First-principles data

Crystal & Space group & Theory & V/N [Å3/atom] & observed \\
\hline
C$_{16}$H$_{12}$Cl$_2$O$_3$ & Cc, monoclinic & r2SCAN+rVV10 & 10.2 & - \\
Fe1 O6 V2 & P$\bar{1}$, triclinic & r2SCAN+U & 11.2 & - \\
Au4 Zn3 & I4/mmm, tetragonal & r²SCAN & 16.3 & - \\
H5 N1 Pu3 & C2/c, monoclinic & r²SCAN & 13.0 & - \\
Ga2 Mg3 Ni2 & Pbcm, orthorhombic & r²SCAN & 16.3 & - \\
GdCu2Zn3 & P6/mmm & r²SCAN & 15.8 & - \\
LaGdS3 & Pnma & r²SCAN & 23.8 & - \\
Ag2 Se3 Sn1 & Cmc2$_1$, orthorhombic & r2SCAN+rVV10 & 27.4 & - \\
Y6SnSe3S2 & C2/m & r²SCAN & 24.1 & - \\
ordered CaPd$_2$As$_{1.5}$P$_{0.5}$ & P$\bar{4}$m2, tetragonal & r²SCAN & 18.7 & - \\
Pt3 Rh2 V1 & Fddd, orthorhombic & r²SCAN & 14.4 & - \\
ZrVAs & Pnma & r²SCAN & 16.7 & - \\
Eu1 Ge1 Rb1 S4 & P2$_1$, monoclinic & r2SCAN+rVV10 & 26.7 & - \\
Eu11 Sb12 Zn6 & C2/m, monoclinic & r2SCAN+rVV10 & 28.5 & - \\
Ni1 Rb1 S3 Y1 & P2$_1$/m, monoclinic & r2SCAN+rVV10 & 25.7 & - \\
F1 N1 Ni1 & P$\bar{3}$m1, trigonal & r2SCAN+rVV10 & 9.8 & - \\
C$_2$H$_6$O & Pc, monoclinic & r2SCAN+rVV10 & 7.6 & volume = 8.29 Å³/atom (87 K, diffraction) \\
Ba1 Mn1 S3 Sr1 & Pnma, orthorhombic & r2SCAN+rVV10 & 25.3 & - \\
K1 Ni2 Se3 & R$\bar{3}$m, rhombohedral & r²SCAN & 22.9 & - \\
Ti4Ir5Ga & P4/mmm & r²SCAN & 14.7 & - \\
Sn4As3P & P4/mmm & r²SCAN & 23.2 & - \\
Ga1 La5 Ni2 & I4/mcm, tetragonal & r²SCAN & 26.9 & - \\
Co1 Mg2 P2 Ru1 & Ibam, orthorhombic & r²SCAN & 14.7 & - \\
C$_{12}$H$_{24}$HgI$_2$O$_6$ & C2/m, monoclinic & r2SCAN+rVV10 & 10.1 & volume = 10.70 Å³/atom (293 K, diffraction) \\